At the GGA-PBEsol level, MnP-type WP (Pnma) (+1.5% uniaxial strain along [010]) shows a calculated Eg of 0.00 eV. Measurements on unstrained WP (Pnma) find a band gap of 0 eV (a metal, no gap).

At the r2SCAN+D3(BJ) level, SbS3 (Cmcm) shows a mass per unit volume of 4.152 g cm⁻³, a mean NN distance of 2.303 Å, a unit-cell parameter a of 5.027 Å, a b of 16.50 Å, a c-axis length of 4.204 Å and an average Sb-site bond length (8 nearest neighbors) of 2.889 Å.

At the GGA-PBEsol level, TiMoPtSi₃ (Amm2) shows a mass per unit volume of 8.198 g cm⁻³, a mean NN distance of 2.522 Å, a unit-cell parameter a of 3.273 Å, a b of 4.029 Å, a c-axis length of 13.00 Å and an average Pt-site bond length (6 nearest neighbors) of 2.551 Å.

At the PET-OMat-S (machine-learned potential) level, MnCd₂ (P4/mmm) (remark: not the ground state) shows a polycrystalline shear modulus in the Voigt-Reuss-Hill approximation of 23.05 GPa, an E_Hill of 59.14 GPa, a second-order elastic constant C11 of 84.53 GPa, a second-order elastic constant C12 of 7.03 GPa, a second-order elastic constant C13 of 35.81 GPa and a second-order elastic constant C33 of 93.12 GPa.

According to optB86b-vdW, InBi₄Se₇ (P3̄m1) (remark: doubtful: it includes the strain energy of another functional's geometry) has a formation energy from the elements of -0.39 eV/atom.

At the r2SCAN+rVV10 level, C5H10N2NiO8 (P-1) shows a unit-cell parameter a of 6.035 Å, a b of 7.563 Å, a c-axis length of 10.68 Å, a mass per unit volume of 2.006 g cm⁻³, a mean NN distance of 1.137 Å and a shortest Ni nearest-neighbour distance of 2.009 Å. Measurements on C5H10N2NiO8 (P-1) find a = 6.109, b = 7.691, c = 10.741 Å (single crystal, 200 K, single-crystal X-ray diffraction, on the paper's own axes).

At the MS-PBEl level, CeLi₂In (P4/mmm) (P4/mmm order with 33% unlike pairs) (remark: doubtful: it includes the strain energy of another functional's geometry) shows an energy relative to the ordered Fm3̄m structure of 184.5 meV per atom.

According to r²SCAN, ordered HfVSi₀.₅Ge₀.₅ (Cmmm) has a formation energy from the elements of -0.73 eV/atom.

According to HSE12s, Cs₂PdF₃Br (Amm2) has a calculated minimum direct energy gap of 3.781 eV.

According to HSE, Ag2Te2Se (C2/m) has a N(E) within ~0.2 eV of EF of 0.376 states/eV per atom.

According to HSE, RbNaIrF₆ (P312) (remark: without LO-TO splitting) has a top zone-centre optical mode of 616 cm⁻¹.

According to r²SCAN, Ga₂B₄N₃As₃ (Amm2) has an orientationally averaged effective hole mass (harmonic average) of 0.465 m_0.